Simulation summary

| compound | space group | system | functional | remark | result | observed |
|---|---|---|---|---|---|---|
| Re2S3Se | No. 156 | - | SCAN | - | density of states N(E) averaged over approximately EF ± 0.2 eV 0.703 states/eV per atom | - |
| LaBiFe2O6 | No. 155 | - | DFT (LDA) | - | density of states N(E) averaged over approximately EF ± 0.2 eV 0.676 states/eV per atom; spin polarization P close to the Fermi level -61.32 %; max. atomic spin moment ms 2.414 μB | - |
| Fe4N | No. 221 | in the unit cell of V4N | revTPSS | - | density of states N(E) averaged over approximately EF ± 0.2 eV 0.822 states/eV per atom; spin polarization P close to the Fermi level -68.62 %; max. atomic spin moment ms 2.994 μB | unstrained Fe4N (perovskite type, Pm-3m): ordered moment = 3 μB (for Fe, Fe(e) site) |
| PbVN2F2 | No. 6 | in the unit cell of HfVN2F2 | LDA+U | - | density of states N(E) averaged over approximately EF ± 0.2 eV 0.383 states/eV per atom | - |
| Cu2ZnPbS4 | No. 82 | - | DFT-PBE | - | density of states N(E) averaged over approximately EF ± 0.2 eV 0.358 states/eV per atom | - |
| InAl2BSb4 | No. 156 | - | MS2 | - | density of states N(E) averaged over approximately EF ± 0.2 eV 0.078 states/eV per atom | - |
| CrB-type HfAl | No. 63 | at 10 gigapascals | DFT (r2SCAN) | - | density of states N(E) averaged over approximately EF ± 0.2 eV 0.471 states/eV per atom; average vF 5.461 10⁵ m/s; Tm 2091 K | HfAl (Cmcm) at ambient pressure: melting point = 2073 K (congruent melting point from the assessed Al-Hf phase diagram) |
| CoRuGeSi | No. 99 | - | WC | - | density of states N(E) averaged over approximately EF ± 0.2 eV 0.719 states/eV per atom; average vF 2.355 10⁵ m/s | - |
| Ti4Si3Ge | No. 10 | under biaxial strain of -1% in the (001) plane | DFT-PBEsol | - | density of states N(E) averaged over approximately EF ± 0.2 eV 0.545 states/eV per atom | - |
| In2PSb | P3m1 | - | SCAN | - | density of states N(E) averaged over approximately EF ± 0.2 eV 0.039 states/eV per atom | - |
| bcc V | - | - | PW91 | - | density of states N(E) averaged over approximately EF ± 0.2 eV 1.797 states/eV per atom; average vF 3.900 10⁵ m/s; Drude plasma energy ħω_p averaged over directions 8.116 eV; ρ0λ averaged over transport directions 3.468 10⁻¹⁶ Ω m² | plasma energy = 5.29 eV (from infrared Drude fit, optical) |
| TaAsCl | No. 187 | - | DFT (r2SCAN) | - | density of states N(E) averaged over approximately EF ± 0.2 eV 0.428 states/eV per atom | - |
| NiPd | No. 164 | -1% uniaxial strain parallel to [11-20] | DFT-PBE | - | density of states N(E) averaged over approximately EF ± 0.2 eV 1.672 states/eV per atom; spin polarization P close to the Fermi level -57.75 %; max. atomic spin moment ms 0.760 μB; elastic strain energy 0.787 meV per atom; σ (uniaxial, tension positive) -1.976 GPa | - |
| In3Ga2Sb5 | No. 160 | under biaxial strain of -3% in the (0001) plane | DFT (LDA) | - | density of states N(E) averaged over approximately EF ± 0.2 eV 0.037 states/eV per atom; elastic strain energy 18.95 meV per atom; mean in-plane stress (negative in compression) -3.379 GPa | - |
| Hf2TiIrSi4 | Pm | - | rSCAN | - | density of states N(E) averaged over approximately EF ± 0.2 eV 0.418 states/eV per atom | - |
| TaHfC | P3m1 | - | revTPSS | - | density of states N(E) averaged over approximately EF ± 0.2 eV 0.918 states/eV per atom; average vF 3.064 10⁵ m/s | - |
| Ni2AuSn | Fm-3m | - | DFT-PBE | - | density of states N(E) averaged over approximately EF ± 0.2 eV 0.522 states/eV per atom; average vF 6.756 10⁵ m/s | - |
| NaInZr2O6 | No. 123 | - | DFT-PBEsol | doubtful | density of states N(E) averaged over approximately EF ± 0.2 eV 0.098 states/eV per atom | - |
| TlIn3SbBi3 | Amm2 | +3% biaxial strain in the (001) plane | DFT-PBEsol | - | density of states N(E) averaged over approximately EF ± 0.2 eV 0.437 states/eV per atom | - |
| WMoCSi | No. 25 | under biaxial strain of -0.5% in the (100) plane | DFT-PBE | - | density of states N(E) averaged over approximately EF ± 0.2 eV 0.465 states/eV per atom; average vF 3.836 10⁵ m/s; elastic strain energy 0.720 meV per atom; mean in-plane stress (negative in compression) -1.427 GPa | - |
| Fe6ZnGe | P2/m | - | DFT (LDA) | - | density of states N(E) averaged over approximately EF ± 0.2 eV 0.626 states/eV per atom; spin polarization P close to the Fermi level -9.07 %; max. atomic spin moment ms 2.481 μB | - |
| MnCo3PbSi3 | No. 146 | - | optB88-vdW | - | density of states N(E) averaged over approximately EF ± 0.2 eV 0.577 states/eV per atom; spin polarization P close to the Fermi level -54.64 %; max. atomic spin moment ms 1.473 μB | - |
| Si4GeSn3 | P2 | - | DFT (r2SCAN) | - | density of states N(E) averaged over approximately EF ± 0.2 eV 0.015 states/eV per atom | - |
| La2ScTiO6 | P4/mmm | at 6 GPa | DFT-PBE | - | density of states N(E) averaged over approximately EF ± 0.2 eV 0.479 states/eV per atom; spin polarization P close to the Fermi level 9.17 % | - |